Calculated properties

Calculations on RbGeSbBr6 [P312] with DFT (r2SCAN) (remark: doubtful) yield a harmonic average of the effective mass of holes over crystal directions of 5.363 m_e.
With DFT (r2SCAN), we obtain for Lu₄SnN₂S [P-6m2, #187] an average volume per atom of 17.6 A^3/atom.
With vdW-DF-cx, we obtain for Sr₂Au₃Ge [R-3m, #166] a frequency of the lowest Γ-point optical mode (negative values denote imaginary frequencies) of 45.26 cm⁻¹.
Calculations on Au₂CrO₂ [P-3m1, #164] (biaxially strained by +0.5% in the (0001) plane) with AM05 yield a spin polarization P close to the Fermi level of 87.37 % and a maximum atom-resolved spin moment of 2.197 μB.
With PET-OMAD-S (machine-learned potential), we obtain for CuIn [C2/m] an average volume per atom of 17.4 A^3/atom.
Calculations on CoAuCu [P3m1, #156] (biaxially strained by +3% in the (11-20) plane) with DFT (PBEsol) yield an average volume per atom of 13.8 A^3/atom.
Calculations on Zr₃MnO [Pm-3m, #221] with HISS (remark: without LO-TO splitting) yield a highest Γ-point phonon frequency of 513 cm⁻¹.
With DFT (r2SCAN), we obtain for LiGaS₂ [I-42d, #122] a static relative permittivity of 7.3.
Calculations on Pt2CdB [P-3m1] with DFT (LDA) yield an electronic density of states near the Fermi level (within about 0.2 eV) of 0.200 states/eV per atom and an avg. Fermi velocity vF of 7.620 10⁵ m/s.
Calculations on FrK₃Cl₄ [Cmmm, #65] with DFT (PBEsol) yield an effective mass of electrons of 0.41 m_e.
Calculations on W4RhAl5 [P4/m] with DFT (PBEsol) (remark: without LO-TO splitting) yield a highest Γ-point phonon frequency of 397 cm⁻¹.
Calculations on D03 Fe₃Ga with HSE12 yield an electronic density of states near the Fermi level (within about 0.2 eV) of 0.559 states/eV per atom, a spin polarization P close to the Fermi level of 33.52 % and a maximum atom-resolved spin moment of 3.427 μB. When it is measured, the ordered moment is 1.7 μB (for Fe).
Calculations on Sn₇C [Pm, #6] with DFT (PBEsol) yield a ΔEf of 0.39 eV per atom.
With DFT (r2SCAN), we obtain for Ga₃BN₂P₂ [P-4m2, #115] (in the Al₃BN₂P₂ lattice) a frequency of the lowest Γ-point optical mode (negative values denote imaginary frequencies) of 122.3 cm⁻¹.
Calculations on FeAuF6 [R-3] (+1.6% biaxial strain in the (10-10) plane, other dimensions held) with N12-SX yield a theoretical Eg of 2.34 eV.
With PET-OMAD-S (machine-learned potential), we obtain for K₂Pb₂S₃ [C2/m, #12] a bulk modulus B0 of 18 GPa.
Calculations on OsB [Immm, #71] with DFT (LDA) yield an electronic density of states near the Fermi level (within about 0.2 eV) of 0.235 states/eV per atom and an avg. Fermi velocity vF of 7.650 10⁵ m/s.
Calculations on IrNi₂InB [P4/mmm, #123] with hybrid DFT (HSE06) yield a bulk modulus B0 of 207 GPa.
Calculations on K₂GaF₅ [P4/mmm, #123] with WC yield a theoretical Eg of 5.89 eV.
With DFT (r2SCAN), we obtain for Mg2SnO4 [P-3m1] an average volume per atom of 12.0 A^3/atom.
Calculations on MgVI4 [P2/m] with PBEsol+DMFT yield a theoretical Eg of 2.63 eV.
With DFT (PBEsol), we obtain for MgIn₂SnAs₄ [I-42m, #121] (biaxially strained by +0.5% in the (001) plane) an E_strain of 0.285 meV/atom and an average in-plane stress (tensile positive) of 0.326 GPa.
Calculations on VPd₂Cu [P4/mmm, #123] with DFT (r2SCAN) yield an electronic density of states near the Fermi level (within about 0.2 eV) of 0.861 states/eV per atom, an avg. Fermi velocity vF of 3.436 10⁵ m/s, a shear modulus (VRH average) of 73.52 GPa, a VRH-averaged elastic modulus E of 195.5 GPa, a C11 of 304.1 GPa and a C12 of 120.7 GPa.
With PET-OMat-S (machine-learned potential), we obtain for LaRh₂In₂B [P4/mmm, #123] (in the LaCo₂In₂B lattice) (remark: without LO-TO splitting) a highest Γ-point phonon frequency of 540 cm⁻¹.
Calculations on In₅P₄Sb [I-4m2, #119] (biaxially strained by -2% in the (001) plane) with PET-OMAD-S (machine-learned potential) yield a frequency of the lowest Γ-point optical mode (negative values denote imaginary frequencies) of 37.15 cm⁻¹.
Calculations on MgFeF₆ [R-3, #148] (biaxially strained by +1.6% in the (0001) plane) with r2SCAN+rVV10 yield a magnetic moment per atom of 0.50 μB per atom.
Calculations on Nb₂Ni [I4/mcm, #140] with SevenNet-0 (machine-learned potential) yield a shear modulus (VRH average) of 29.54 GPa, a VRH-averaged elastic modulus E of 84.55 GPa, a C11 of 238.2 GPa, a C12 of 186.8 GPa, a C13 of 181.6 GPa and a C33 of 267.5 GPa.
Calculations on RbAgPbF₆ [P312, #149] with DFT (PBEsol) yield a ΔEf of -1.94 eV per atom.
Calculations on ScAlN2 [P4/nmm] with hybrid DFT (HSE06) (remark: doubtful: two programs disagree under PBEsol) yield a frequency of the lowest Γ-point optical mode (negative values denote imaginary frequencies) of 111.1 cm⁻¹.
Calculations on ZrSe₃ [P2₁/m, #11] (under biaxial strain of +3% in the (001) plane, other dimensions fixed) with DFT (LDA) yield a theoretical lowest direct bandgap of 0.786 eV.
With DFT (PBEsol), we obtain for MgCdSeS [I4₁md, #109] (remark: doubtful) an effective mass of electrons of 0.26 m_e.
With DFT (PBEsol), we obtain for TiPtSi [P6₃mc, #186] an electronic density of states near the Fermi level (within about 0.2 eV) of 0.336 states/eV per atom, a shear modulus (VRH average) of 75.62 GPa, a VRH-averaged elastic modulus E of 198.6 GPa, an E − E(F-43m) of -1.06 meV/atom, an isotropic Poisson ratio (VRH) of 0.313 and a vL (polycrystal) of 5.273 km/s.